Calculated properties

We ran r2SCAN meta-GGA on AlB2-type TiB2 (P6/mmm, #191) and found that its a-axis length is 3.025 Å and its c is 3.222 Å. In the lab, TiB2 (P6/mmm) shows a = 3.03, c = 3.21 Å (AlB2 type). We ran DFT (PBEsol) on 1T-PtS2 and found that its a-axis length is 3.570 Å and its c is 4.798 Å. In experiments on it, a = 3.543, c = 5.039 Å (Cd(OH)2 type, 293 K, X-ray powder diffraction). When type-I clathrate Ba4Au3Ge20 is calculated with HSEsol, the volume per atom is 22.9 A^3/atom. Measurements on it find a volume of 23.32 Å³/atom (diffraction). We ran HSE06 hybrid DFT on orthorhombic Eu3In2P4 (Pnnm, #58) and found that its a-axis length is 6.839 Å, its lattice parameter b is 16.090 Å and its c is 4.274 Å. In experiments on Eu3In2P4 (Pnnm), a = 6.699, b = 16.097, c = 4.271 Å (90 K, diffraction, on the paper's own axes).